compound & symmetry & system & observed & method & result \\
\hline
CuGaS2 & R-3m & - & CuGaS2 (chalcopyrite, I-42d): band gap = 2.43 eV (direct) & MS2 & calculated E$_{g}$^dir 1.471 eV \\
delta-Al3Ni2 & P-3m1 & - & a = 4.028, c = 4.891 Å (hexagonal), density = 4.9 g/cm³ & DFT-PBEsol & a-axis lattice constant 3.998 angstrom; c 4.874 angstrom; density 4.882 g/cm^3; mean nearest-neighbour distance 2.420 angstrom \\
antiperovskite Sc$_{3}$BPb & - & - & volume = 19.75 Å³/atom (diffraction) & PET-OMAD-S (machine-learned potential) & cell volume per atom 19.8 Å^3/atom \\
B1 PbTe & - & - & volume = 33.73 Å³/atom (diffraction) & DFT-PBE & cell volume per atom 35.2 Å^3/atom \\
tetragonal WMoGeSi$_{3}$ & P4mm & - & - & DFT-PBE & near-Fermi-level density of states (DOS, window half-width ≈ 0.2 eV) 0.115 states/eV per atom \\
half-Heusler MgAgSb & - & pressurized to 3 GPa & MgAgSb (I-4c2) at ambient pressure: volume = 22.27 Å³/atom (diffraction) & DFT (LDA) & cell volume per atom 21.1 Å^3/atom \\
zinc-blende GaP & F-43m & -1.5% biaxial strain in the (001) plane & unstrained GaP (F-43m): hole mobility = 150 cm²/(V s) (300 K, handbook's upper value for pure samples); unstrained GaP (zinc blende, F-43m): electron mobility = 190 cm²/(V s) (300 K) & PBEsol on HSE06 bands + SOC & orientation-averaged electron mobility at 300 K 367.9 cm² V⁻¹ s⁻¹; electron mobility (strain-plane average, 300 K) 300.5 cm² V⁻¹ s⁻¹; μ$_{e}$,⊥(300 K) along the strain-plane normal 502.8 cm² V⁻¹ s⁻¹; one-third of the trace of the hole mobility tensor at 300 K 381.7 cm² V⁻¹ s⁻¹; μ$_{p}$ (∥ strained plane, avg., 300 K) 394.4 cm² V⁻¹ s⁻¹; μ$_{p}$ normal to the strained plane at 300 K 356.2 cm² V⁻¹ s⁻¹ \\
hexagonal HfWAlC & P-6m2 & - & - & DFT-PBEsol & near-Fermi-level density of states (DOS, window half-width ≈ 0.2 eV) 0.535 states/eV per atom; Voigt–Reuss–Hill shear modulus 118.9 GPa; Hill-averaged Young's modulus 293.6 GPa; c$_{11}$ 335.2 GPa; c$_{12}$ 96.89 GPa; c$_{13}$ 123.5 GPa \\